With r2SCAN, we obtain for WRh2 [No. 62] an E_f of -0.3 eV/atom.
Calculations on Li6CaCl8 [Fm-3m] with r²SCAN+rVV10 yield an E_f of -2.2 eV/atom.
Calculations on SrLaCu4 [No. 71] with r2SCAN yield an E_f of -0.1 eV/atom.
Calculations on zinc thiogallate (ZnGa2S4) [No. 111] with r²SCAN+rVV10 yield an E_f of -0.9 eV/atom.
With r2SCAN, we obtain for La18Mn8AgSb36 [No. 5] an E_f of -0.9 eV/atom.
Calculations on Ba2TbNbO6 [No. 87] with r2SCAN yield an E_f of -3.4 eV/atom.
With r2SCAN, we obtain for Nb5Al2C3 [No. 166] an E_f of -0.6 eV/atom.
With r²SCAN+rVV10, we obtain for Y2Si3O3N4 [P21] an E_f of -2.4 eV/atom.
With HSE06, we obtain for Co10Ge3O16 [No. 166] an E_f of -1.6 eV/atom.
With r²SCAN+rVV10, we obtain for CuHgInTe3 [C2221] an E_f of -0.3 eV/atom.
With r2SCAN, we obtain for InGaTe [No. 156] an E_f of -0.2 eV/atom.
With r2SCAN, we obtain for Zr5As2Te4 [R-3m] an E_f of -1.1 eV/atom.
Calculations on Na4SiSe4 [No. 62] with r2SCAN yield an E_f of -1.1 eV/atom.
Calculations on Ag16Zn8WSi7O32 [P1] with r²SCANh yield an E_f of -1.6 eV/atom.
With r²SCAN+rVV10, we obtain for double perovskite Ca2AlNbO6 an E_f of -3.4 eV/atom.
With r2SCAN, we obtain for PdSn2 [Pnnm] an E_f of -0.3 eV/atom. When PdSn2 (I41/acd) is measured, the formation enthalpy is -150 kJ/mol (at 300 K, by direct drop calorimetry).
Calculations on Cu2InAlSe4 [No. 82] with r2SCAN yield an E_f of -0.7 eV/atom.
With r²SCANh, we obtain for MgZn15O16 [Cm] an E_f of -1.7 eV/atom.
Calculations on Sm2Ru5Ga9 [I4/mmm] with r2SCAN yield an E_f of -0.6 eV/atom.
Calculations on BaCa26(O2)27 [No. 139] with r2SCAN yield an E_f of -2.1 eV/atom.
With HSE06, we obtain for LaPr7Ni8Bi8 [No. 216] an E_f of -0.8 eV/atom.
Calculations on Lu31AlO32(O2)16 [No. 8] with r2SCAN yield an E_f of -3.2 eV/atom.
With r²SCANh, we obtain for Mg3IrO6 [No. 148] an E_f of -2.1 eV/atom.
Calculations on GdNi7O12 [No. 204] with r2SCAN yield an E_f of -1.4 eV/atom.
Calculations on MoTe2 [P63/mmc] with HSE06+D3 yield an E_f of -0.3 eV/atom. Experiment gives MoTe2 (P21/m) a formation enthalpy of -84 kJ/mol (powder, 298.15 K, quoted from O'Hare and Hope).
With r²SCAN+rVV10, we obtain for Rb2HgGeTe4 [I-42m] an E_f of -0.6 eV/atom.
With r2SCAN, we obtain for La4ZrN4 [No. 164] an E_f of -1.4 eV/atom.
With HSE06+D3, we obtain for InTe7S16 [No. 166] an E_f of 0.1 eV/atom.
Calculations on Ni6AlSi [No. 123] with OFR2 yield an E_f of -0.4 eV/atom.
Calculations on CuCdAlTe3 [No. 20] with HSE06 yield an E_f of -0.5 eV/atom.
Calculations on HfPd12Sn3 [P4/mmm] with r2SCAN yield an E_f of -0.6 eV/atom.
With r2SCAN, we obtain for Na2Ta4O11 [R-3c] an E_f of -3.0 eV/atom.